DFT (r2SCAN) gives LiAlH4 (lithium aluminum hydride) [#82] a highest Γ-point phonon frequency without LO–TO splitting of 1898 cm-1, a position of the strongest Raman peak between 120 and 400 cm⁻¹ of 381 cm-1, a dS/dΩ of the strongest Raman line within 120–400 cm⁻¹ of 22.3 10⁻⁹ per cm and steradian, a total Raman efficiency S_tot in the 120–400 cm⁻¹ window without LO lines of 36.6 10⁻⁹ per cm and steradian and an area of the most intense Raman band in the 120–400 cm⁻¹ range as a percentage of the full-spectrum area of 4 %. In experiments on LiAlH4 (P21/c), the highest zone-centre phonon is 1837 cm⁻¹ (Raman). DFT (r2SCAN) predicts that ZrTbS2 [#166] has a ρ of 6.71 g/cm³, an energy relative to competing phases of 152 meV per atom and a DOS at the Fermi level of 0.45 per eV per atom.